Simulation summary

Within r2SCAN, Y2CuS(010) surface (space group #63) is found to have a H2 adsorption energy ΔE_ads in the molecular state from r2SCAN of -0.15 eV.

Y3Co2Ge4 (space group #12) was studied in r2SCAN, where its surface energy of the most stable facet and termination equals 0.98 J/m2.

barium metatantalate (space group #162) was studied in HSE06, where its net magnetization equals 0.00 μB/atom.

The (21-30) surface of BaTaSe3 (space group P63/mmc) was studied in r2SCAN+rVV10 (remark: perhaps lowered by a distortion), where its specific surface energy equals 0.45 J/m2.

chalcopyrite copper gallium disulfide was studied in HSE06, where its enthalpy of formation equals -0.73 eV per atom.

Within the study of a defect (r2SCAN+rVV10, against HSE06's band edges, with one trapped carrier's self-interaction removed), antimony incorporated on the sulfur sublattice in Cd5Se4S (space group #156) is found to have a formation energy of the defect with the Fermi level at mid-gap, under growth conditions that favour it of 1.15 eV.

Within r2SCAN+rVV10, TiGeO4 (space group #109) is found to have an atomic volume of 9.8 Å3/atom.

In the lab, Re3Se7Br7 (P31c) shows a volume of 27.21 Å³/atom (diffraction). Re3Se7Br7 (space group #159) was studied in r2SCAN+rVV10, where its atomic volume equals 27.1 Å3/atom.